Simulation summary

Task: estimate the PBE result for WZrN2 in P4/mmm, #123 (at 3 GPa).
Answer: calculated band-gap energy 0.00 eV

Task: estimate the HSE06 result for TiZrBa2O6 in Pmm2, #25.
Answer: calculated band-gap energy 3.89 eV
Experimentally, TiZrBa2O6 (alloy, Pm-3m) has a band gap of 3.3 eV (diffuse reflectance).

Q: What does PBEsol give for CaF2-type NiSi2 (at 12 GPa)?
A: The calculated band-gap energy is 0.00 eV.

Task: estimate the PBE result for Ag2CuSn in P21/m (-1.2% biaxial strain in the (001) plane).
Answer: calculated band-gap energy 0.00 eV

Task: estimate the PBE result for ScBAs2 in Amm2, #38.
Answer: calculated band-gap energy 0.00 eV

Task: estimate the RPBE result for SnHfS4 in P-3m1, #164.
Answer: calculated band-gap energy 1.00 eV

Q: What does PBE0 give for LiSbTi2S6 in R3, #146 (+1.5% uniaxial strain along [0001], other dimensions held)?
A: The calculated band-gap energy is 1.82 eV.

Q: What does r²SCAN+D3(BJ) give for alpha-BeCl2 in Ibam, #72?
A: The calculated band-gap energy is 7.12 eV.

Q: What does PBE0@PBE give for PbSiC2 in R3m, #160 (-3% biaxial strain in the (0001) plane, other dimensions held)?
A: The calculated band-gap energy is 1.74 eV.

Q: What does LDA give for MgSn2Cd3O6 in P4mm, #99 (at 6 GPa) (remark: doubtful: the gap is so narrow that the bands may be crossed or inverted)?
A: The calculated band-gap energy is 0.06 eV.

Task: estimate the PBEsol result for ZrSrO3 in Pnma, #62.
Answer: calculated band-gap energy 3.75 eV

Task: estimate the r2SCAN result for Mn2CdTe3 in P-3m1, #164.
Answer: calculated band-gap energy 0.00 eV

Task: estimate the LDA result for HfSSe in P21/m, #11 (+0.8% uniaxial strain along [001]).
Answer: calculated band-gap energy 0.31 eV

Task: estimate the PBE0@PBE result for Sn3GeS8 in P2/m, #10.
Answer: calculated band-gap energy 2.35 eV

Q: What does r2SCAN give for W4K3O12 in Im-3m, #229 (at 8 GPa)?
A: The calculated band-gap energy is 0.00 eV.

Task: estimate the optB88-vdW result for A15 Nb3Ge in Pm-3n.
Answer: calculated band-gap energy 0.00 eV
As measured, it has a band gap of 0 eV (a metal, no gap).

Task: estimate the PBE result for CaSnNP in R3m.
Answer: calculated band-gap energy 0.00 eV

Q: What does HSE06@PBE give for Al5GaSb6 in P3m1, #156?
A: The calculated band-gap energy is 1.15 eV.

Task: estimate the LDA result for SnSi2CGe2 in Imm2 (+2.4% uniaxial strain along [010], other dimensions held).
Answer: calculated band-gap energy 0.00 eV

Q: What does HSE06@PBE give for Sn2ZnCdO6 in R3, #146 (+1.12% shear strain between [1-100] and [0001])?
A: The calculated band-gap energy is 2.98 eV.

Q: What does r²SCAN+D4 give for InBP2 in P-4m2, #115 (+4.5% biaxial strain in the (001) plane) (remark: doubtful: the gap is so narrow that the bands may be crossed or inverted)?
A: The calculated band-gap energy is 0.04 eV.

Task: estimate the r2SCAN result for a sheet of GeO.
Answer: calculated band-gap energy 3.19 eV

Q: What does HSE06 give for La2Zr2O7 in Fd-3m?
A: The calculated band-gap energy is 5.56 eV.

Q: What does HSE06 give for In2SSe2 in P-3m1, #164?
A: The calculated band-gap energy is 0.75 eV.